At the r²SCAN level, SnNi3 [I4/mmm] shows an elastic constant C33 of 241.6 GPa, an elastic constant C44 of 86.92 GPa, a Poisson's ratio (Hill average) of 0.334, a longitudinal speed of sound in a polycrystal of 5.339 km/s, a transverse speed of sound in a polycrystal of 2.666 km/s and an elastic Debye temperature of 383.0 K.
According to r²SCAN+rVV10, Ca2CrO3Br [P4/nmm] (remark: not the ground state) has an electron effective mass of 2.00 electron masses.
Experimentally, C10H4F2O2S (Pnma) at ambient pressure has a volume of 11.22 Å³/atom (120 K, diffraction). At the r²SCAN+rVV10 level, C10H4F2O2S [Pnma, no. 62] (under 3 GPa pressure) shows a volume of 9.6 Å³ per atom.
At the PBEsol+SOC level, TiS (titanium monosulfide) [P-6m2, no. 187] shows a density of states within about 0.2 eV of the Fermi level of 0.189 states/eV per atom.
According to r²SCAN, Ce2ZrO6 [P-3m1, no. 164] has a volume of 12.6 Å³ per atom.
According to optB88-vdW, C2H12B2N2 [P2_1/c, no. 14] has a calculated band gap of 6.24 eV.
At the HSE level, TaNb3Pt2Si4 [Cm, no. 8] shows a formation energy of -0.84 eV per atom.
According to r²SCAN+rVV10, ReCl6 (rhenium hexachloride) [P-31m, no. 162] ((0001) biaxial strain, ε = -2%) has a magnetic moment of 0.14 μB per atom.
At the PET-OMat-S (machine-learned potential) level, hexagonal sodium carbonate ((0001) biaxial strain, ε = -0.5%) shows an energy relative to the unstrained cell of 0.248 meV/atom and a mean in-plane stress, positive in tension of -0.629 GPa.
According to GGA-PBEsol, Ba2Pt6Si [C2/m, no. 12] has a density of 14.19 g/cm³, a mean distance to the nearest neighbour of 2.618 Å, a lattice constant a of 9.912 Å, a lattice constant b of 5.760 Å, a lattice constant c of 6.247 Å and a β of the conventional cell of 104.7 °.
According to vdW-DF2, Sr2Au2Bi [P4/mbm, no. 127] has a density of states within about 0.2 eV of the Fermi level of 0.517 states/eV per atom.
According to GGA-PBEsol, Mg3ZnSe3Te [Pmm2, no. 25] (using the Cd3ZnSe3Te cell parameters) has an elastic Debye temperature of 236.1 K.
According to HSE, LaY2O4 [Cmcm, no. 63] has a volume of 14.7 Å³ per atom.
At the r²SCAN level, Pd6Au5Cd [P2/m, no. 10] shows a shear modulus (Hill average) of 29.55 GPa, a Young's modulus (Hill average) of 83.37 GPa, a Poisson's ratio (Hill average) of 0.411, a longitudinal speed of sound in a polycrystal of 3.644 km/s, a transverse speed of sound in a polycrystal of 1.417 km/s and an elastic Debye temperature of 188.6 K.
When unstrained Cr2GaC (Cr2AlC type, P63/mmc) is measured, the band gap is 0 eV (a metal, no gap). According to AM05, chromium gallium carbide MAX phase ((0001) biaxial strain, ε = -3%) has a calculated band gap of 0.00 eV.
According to GGA-PBEsol, CsTlTaCl6 [P3m1, no. 156] ((0001) biaxial strain, ε = -1.5%) has a volume of 27.5 Å³ per atom.